* lecontite (NH4NaSO4·2H2O): r2SCAN and r2SCAN+rVV10 optical dielectric constant 2.16, ionic contribution to the dielectric constant 2.73, RI 1.47, Δn 0.024, below-bandgap Fresnel reflectance 0.036, electronic dipole polarizability 10.4 Å³ per formula unit [expt.: refractive index = 1.453 (lecontite, at 589 nm, greatest principal value)]
* YBaBS4 (P2_1/m): HSE06 hybrid DFT optical dielectric constant 5.20, RI 2.28, Δn 0.092, below-bandgap Fresnel reflectance 0.152, electronic dipole polarizability 21.6 Å³ per formula unit
* SrNiO3 (strontium nickelate) (P6_3mc): HSE06 hybrid DFT optical dielectric constant 5.26, RI 2.29, Δn 0.763, below-bandgap Fresnel reflectance 0.154, electronic dipole polarizability 8.38 Å³ per formula unit
* PbCN2 (lead carbodiimide) (Pnma): HSE06 hybrid DFT optical dielectric constant 5.52, RI 2.35, Δn 0.640, below-bandgap Fresnel reflectance 0.162, electronic dipole polarizability 8.91 Å³ per formula unit
* InAuMg2Se4 (I-42m): r2SCAN and r2SCAN+rVV10 (remark: has imaginary modes) optical dielectric constant 6.63, RI 2.57, Δn 0.124, below-bandgap Fresnel reflectance 0.194, electronic dipole polarizability 33.1 Å³ per formula unit, max. polar LO freq. 316 cm⁻¹
* Cu4O9P2 (P-1): HSE06 hybrid DFT optical dielectric constant 3.37, RI 1.84, Δn 0.116, below-bandgap Fresnel reflectance 0.087, electronic dipole polarizability 17.9 Å³ per formula unit
* PdAgF3 (P2_1/m): r2SCAN meta-GGA optical dielectric constant 4.65, ionic contribution to the dielectric constant 2.55, RI 2.16, Δn 0.244, below-bandgap Fresnel reflectance 0.134, electronic dipole polarizability 9.23 Å³ per formula unit
* TlScS2 (P63/mmc): r2SCAN meta-GGA optical dielectric constant 7.89, ionic contribution to the dielectric constant 20.0, RI 2.81, Δn 0.142, below-bandgap Fresnel reflectance 0.226, electronic dipole polarizability 15.4 Å³ per formula unit
* TiLa4O4Se4 (C2/m): r2SCAN meta-GGA (remark: has imaginary modes) optical dielectric constant 6.73, RI 2.60, Δn 0.563, below-bandgap Fresnel reflectance 0.197, electronic dipole polarizability 45.1 Å³ per formula unit, max. polar LO freq. 611 cm⁻¹
* RbCuCl3 (rubidium copper trichloride) (C2/c): r2SCAN+rVV10 and HSE06 optical dielectric constant 3.11, ionic contribution to the dielectric constant 3.95, RI 1.76, Δn 0.128, below-bandgap Fresnel reflectance 0.076, electronic dipole polarizability 12.2 Å³ per formula unit
* Al2Fe3Si3O12 (Cc): r2SCAN+U and HSE06 optical dielectric constant 3.31, ionic contribution to the dielectric constant 9.71, RI 1.82, Δn 0.000, below-bandgap Fresnel reflectance 0.084, electronic dipole polarizability 19.9 Å³ per formula unit [expt.: Al2Fe3Si3O12 (Ia-3d): refractive index = 1.83 (at 589 nm)]
* VNbCa2O6 (P-1): r2SCAN+U and HSE06 optical dielectric constant 4.82, ionic contribution to the dielectric constant 29.1, RI 2.20, Δn 0.040, below-bandgap Fresnel reflectance 0.140, electronic dipole polarizability 15.7 Å³ per formula unit